Crystal	Space group	Case	Method	Result	experimental value
ZnIn6GeN8	P3m1	-	DFT-PBE	unit-cell edge length a 6.996 Å; lattice parameter c 5.656 Å; crystal density 6.504 g/cc; avg. NN distance rNN 2.040 Å; d_min(Zn–first shell) 2.032 Å; longest Zn–X distance (X = first-shell neighbor) 2.061 Å	-
BaPt5	P6/mmm	-1.5% biaxial strain in the (0001) plane	DFT-r2SCAN	atomic volume 19.1 Å^3/atom	-
NbP	P-6m2	-	DFT-PBE	K0 186 GPa	NbP (I41md): bulk modulus 207 GPa (synchrotron XRD in a diamond anvil cell)
Ru2IrNi	P-6m2	-	DFT-PBEsol	E_f 0.08 eV per atom	-
Ga3Al3NAs5	Pmm2	(001) plane strained biaxially by -0.8%	DFT-PBE	unit-cell edge length a 3.901 Å; length of lattice vector b 3.901 Å; lattice parameter c 16.65 Å; crystal density 4.448 g/cc; avg. NN distance rNN 2.374 Å; d_min(Ga–first shell) 2.163 Å	-
PbSO4	-	sheet, on the lattice of SnSO4	PW91	calculated electronic band gap 4.03 eV	-
BaZnOSe	Pm	+1.5% biaxial strain in the (001) plane	DFT-PBE	atomic volume 23.5 Å^3/atom	-
LaOs2Si2	I4/mmm	-	DFT-PBE	unit-cell edge length a 4.239 Å; lattice parameter c 10.04 Å; crystal density 10.59 g/cc; avg. NN distance rNN 2.586 Å	a = 4.199 Å